DFT results

Calculations on trigonal SrAl2Si2 in P-3m1, No. 164 with DFT (PBEsol) yield a formation energy per atom of -0.31 eV/atom.
With SevenNet-l3i5 (machine-learned potential), we obtain for hexagonal Sr2Co5Cd5 in P-6m2, No. 187 a minimum optical phonon frequency ω_min at the Γ point (imaginary modes negative) of 35.83 1/cm.
Calculations on trigonal HfZrTiN3 in P3m1, No. 156 (+1.2% equibiaxial strain in (0001)) with DFT (PBEsol) yield a volume per atom of 11.0 Å³/atom.
Calculations on L10 NiPt (opposite spins on successive (001) layers) with DFT (PBEsol) yield a computed energy band gap of 0.00 eV. Experiment gives Pt0.5Ni0.5 (alloy, disordered fcc, Fm-3m) a band gap of 0 eV (a metal, no gap).
With r2SCAN meta-GGA, we obtain for cubic YP (yttrium phosphide) in Fm-3m, No. 225 an electronic density of states near the Fermi level (within about 0.2 eV) of 0.074 states/eV per atom, an arithmetic mean of the Voigt and Reuss shear moduli of 64.51 GPa, a Young's modulus (Voigt–Reuss–Hill average) of 156.3 GPa, an elastic modulus C11 of 207.9 GPa, an elastic modulus C12 of 31.34 GPa and an elastic modulus C44 of 52.18 GPa.
Calculations on trigonal LaAlO3 (lanthanum aluminate) in P3m1, No. 156 with r2SCAN meta-GGA yield a volume per atom of 13.5 Å³/atom. When LaAlO3 (Pm-3m) is measured, the volume is 11.11 Å³/atom (diffraction).
With r2SCAN meta-GGA, we obtain for orthorhombic ZrSi3O8 in Fmm2, No. 42 a computed energy band gap of 5.40 eV.
With Stillinger-Weber (force field), we obtain for orthorhombic Cd6S3SeTe2 in Pmm2, No. 25 (remark: without LO-TO splitting) a highest Γ-point phonon frequency of 372 1/cm.
With PBE+D3(BJ), we obtain for trigonal HfSeS in P-3m1, No. 164 a volume per atom of 22.8 Å³/atom.
Calculations on tetragonal CaLa4HgSe8 in I-4, No. 82 with DFT (PBE) yield a computed energy band gap of 0.44 eV.
Calculations on hexagonal La2Ni9Si6 in P6/mmm, No. 191 with DFT (PBE) yield a magnetization M of 0.00 Bohr magnetons per atom.
Calculations on a sheet of TiSnSe4 (+1% biaxial strain in its plane) with DFT (PBEsol) (remark: doubtful) yield an electronic density of states near the Fermi level (within about 0.2 eV) of 0.211 states/eV per atom.